Computed values

formula & space group & case & theory & result & measured \\
\hline
L21 MnCo$_{2}$Ge & - & - & r2SCAN+rVV10 & density of states within about 0.4 eV of the Fermi level 0.372 states/eV per atom; spin polarisation near the Fermi level 60.87 %; largest spin moment on one atom 3.222 μB & ordered moment 3.25 μB (for Mn, XMCD) \\
triclinic Rh$_{3}$CoNi$_{3}$Al$_{7}$ & P1, #1 & neutral antisite Co on the Ni sublattice (next to 8 Al, 2 Co and 4 Rh), 28-atom host supercell & hybrid DFT (HSE06) & density of states within about 0.4 eV of the Fermi level 0.277 states/eV per atom & - \\